{"formula": "Pb₄HgSe₃Te₂", "sg": "R3m", "xc": "HSE06", "remark": "doubtful: the cells may differ in a second way, such as a distortion that only some of them made, so their differences needn't come from the stated change", "theoretical band gap [eV]": 1.00}
{"formula": "MnIn₂S₂Se₂", "sg": "P1", "case": "on the lattice of MnGa2S2Se2", "xc": "HSE06", "theoretical band gap [eV]": 2.02}
{"formula": "V", "sg": "Pm-3n", "lab value": "V (phase not stated): band gap = 0 eV (metallic, no gap)", "xc": "HSE06", "theoretical band gap [eV]": 0.00}
{"formula": "ceria (CeO₂)", "sg": "Fm3̄m", "case": "+1.5% uniaxial strain along [001], other dimensions held", "lab value": "unstrained CeO2 (Fm-3m): band gap = 3.15 eV", "xc": "WC", "theoretical band gap [eV]": 1.89}
{"formula": "Cs₆AgAuO₂", "sg": "P6̄m2", "xc": "AM05", "theoretical band gap [eV]": 1.55}
{"formula": "La₄N₃", "sg": "Pm3̄m", "xc": "PBEsol", "theoretical band gap [eV]": 0.00}
{"formula": "Ga₂AlAsSe₃", "sg": "Cm", "xc": "TASK", "theoretical band gap [eV]": 1.39}
{"formula": "ZrPdZnIn", "sg": "Imm2", "xc": "r²SCAN", "theoretical band gap [eV]": 0.00}
{"formula": "Ir₂CoAl₃", "sg": "P3̄m1", "xc": "AM05", "theoretical band gap [eV]": 0.00}
{"formula": "dinickel boride", "sg": "I4/mcm", "case": "-1.2% uniaxial strain along [001]", "lab value": "unstrained Ni2B (I4/mcm): band gap = 0 eV (metallic, no gap)", "xc": "TPSS", "theoretical band gap [eV]": 0.00}
{"formula": "Zr₂PdCu", "sg": "P4/mmm", "xc": "PBEsol+SOC", "theoretical band gap [eV]": 0.00}
{"formula": "bismuth tellurochloride", "sg": "P6₃mc", "lab value": "band gap = 0.7 eV (polar hexagonal layered, optical spectroscopy)", "xc": "HSE06@PBE", "theoretical band gap [eV]": 1.72}